Calculated properties

## Sc₂CdS₄ thiospinel, geometry optimized with r2SCAN
r²SCAN0 results
theoretical bandgap: 2.93 eV
experiment: band gap 2.3 eV (spinel)

## δ-cesium lead iodide (Pnma, No. 62), r2SCAN+rVV10 optimized structure
DD-RSH-CAM with spin-orbit coupling results
theoretical bandgap: 3.24 eV

## tetragonal bismuth oxyiodide (P4/nmm, No. 129), r2SCAN+rVV10 optimized structure
r²SCANh results
theoretical bandgap: 2.44 eV
experiment: band gap 1.89 eV

## Gd2CuO4 (I4/mmm)
r²SCANh results
theoretical bandgap: 1.75 eV
experiment: optical gap 1.36 eV

## ZnYCsSe₃ (Cmcm, No. 63), r2SCAN+rVV10 optimized structure
HLE17 results
theoretical bandgap: 2.82 eV
experiment: band gap 2.29 eV ((001) face, optical)

## KZn₄B₃O₉ (P2/c, No. 13)
BLYP results
theoretical bandgap: 2.79 eV

## bertrandite (Be₄Si₂O₉H₂)
PBE0 results
theoretical bandgap: 8.50 eV

## K3SmGa3B12S12I (P6322), on the r2SCAN structure
HSE06 results
remark: 4f levels left out
theoretical bandgap: 3.41 eV
experiment: optical gap 2.35 eV (diffuse reflectance)

## Ca12Al14O33 (I-4), on the r2SCAN structure
HSE06 results
theoretical bandgap: 3.18 eV
experiment: Ca12Al14O33 (C12A7 cage structure, I-43d): optical gap 5.0 eV (approximate value)

## Cd₂SrSb₂ (P3̄m1, No. 164), r2SCAN+rVV10 optimized structure
HISS results
theoretical bandgap: 0.88 eV

## B1 strontium sulfide, r2SCAN+rVV10 optimized structure
G₀W₀@PBE results
theoretical bandgap: 4.13 eV
experiment: band gap 4.1 eV

## vacancy-ordered double perovskite Cs2TeBr6 (Fm-3m), on the r2SCAN+rVV10 structure
an optimally tuned hybrid with spin-orbit coupling results
theoretical bandgap: 3.26 eV
experiment: optical gap 2.68 eV (powder, UV-visible absorption)

## CsOH (cesium hydroxide) (Cmc2₁, No. 36)
r²SCAN+D3 results
theoretical bandgap: 4.50 eV

## ZnCr₂O₄ (zinc chromite) (Fd3̄m, No. 227)
PBE0 results
theoretical bandgap: 5.37 eV

## Ruddlesden-Popper ZrBa₂S₄
r²SCANh results
theoretical bandgap: 1.45 eV

## SnGa₄Ba₄Se₁₂ (P4̄2₁c, No. 114)
HSE06+D3 results
theoretical bandgap: 2.51 eV
experiment: band gap 2.16 eV (tetragonal)

## marcasite-type ruthenium diantimonide (Pnnm, No. 58)
r²SCANh results
theoretical bandgap: 0.56 eV
experiment: band gap 0.29 eV (marcasite, single crystal, electrical resistivity)

## cotunnite-type stannous chloride (Pnma, No. 62)
HSE06+D3 results
theoretical bandgap: 3.88 eV
experiment: band gap 3.9 eV

## RbSc(SeO3)2 (P63mc), on the r2SCAN structure
G₀W₀@r²SCAN results
theoretical bandgap: 7.30 eV
experiment: optical gap 4.9 eV (298 K, UV-vis diffuse reflectance)

## ilmenite FeTiO3 (R-3)
PBE+D3 results
theoretical bandgap: 0.00 eV

## ferroelectric tin thiohypodiphosphate, geometry optimized with r2SCAN
r²SCANh results
theoretical bandgap: 2.89 eV

## chalcopyrite zinc tin phosphide (I4̄2d, No. 122)
r²SCAN+D4 results
theoretical bandgap: 1.31 eV
experiment: band gap 1.6 eV (chalcopyrite, direct, approximate value)

## In₂Na₂GeS₆ (Cc, No. 9), r2SCAN+rVV10 optimized structure
HSE06 with spin-orbit coupling results
theoretical bandgap: 3.38 eV
experiment: band gap 3.17 eV (powder, 298 K, UV-vis diffuse reflectance)

## MgFe₂O₄ (magnesium ferrite) (Imma, No. 74), based on the r²SCAN + U crystal structure
G₀W₀@r²SCAN+U with spin-orbit coupling results
theoretical bandgap: 3.08 eV